Crystal, Symmetry, System, measured, Method, Volume [Å³ per atom]
orthorhombic In2Ga2PSb3, Amm2, +1.6% biaxial strain parallel to (001), -, DFT-PBE, 31.5
trigonal Co3Pd5Ni2, P3m1, uniaxial strain ∥ [11-20]: -1.5%, -, SevenNet-l3i5 (machine-learned potential), 13.3
cubic C, Fd-3m, uniaxial strain ∥ [001]: -3%, "unstrained C (Fd-3m): volume 5.67 Å³/atom (293 K, diffraction)", MACE-MPA-0 (machine-learned potential), 5.6
tetragonal SnGeO4, I41/a, -, -, DFT-PBEsol, 10.4
hexagonal Al3InN4, P63mc, +1% biaxial strain parallel to (0001), -, PET-OMat-S (machine-learned potential), 12.0
monoclinic HfMoS4, Cm, -, -, DFT (LDA), 18.1
orthorhombic InBAsSb, Pmm2, -, -, DFT-PBEsol, 22.5
ZrSi3Ge4, Cm, -, -, PET-MAD-S 1.6 (machine-learned potential), 18.8